Calculated properties

C₁₈H₁₀Cl₂O₂S₂ [P1̄, #2]; r²SCAN+D3(BJ); volume 11.0 Å³/atom [experimental value: volume = 11.20 Å³/atom (130 K, diffraction)]
InTlF6 [R-3]; PBEsol; shear modulus (Hill average) 16.30 GPa; Young's modulus (Hill average) 38.44 GPa; elastic constant C11 34.04 GPa; elastic constant C12 0.01 GPa; elastic constant C13 22.14 GPa
Al₅IrCo₄ [P4/mmm, #123]; PBEsol+SOC (remark: doubtful); magnetic moment 0.01 μB/atom
PdIrGe [P4/nmm, #129], (100) in-plane biaxial strain of -1%; r2SCAN; density of states within about 0.2 eV of the Fermi level 0.636 states/eV per atom; energy relative to the unstrained cell 2.604 meV/atom; mean in-plane stress, positive in tension -2.514 GPa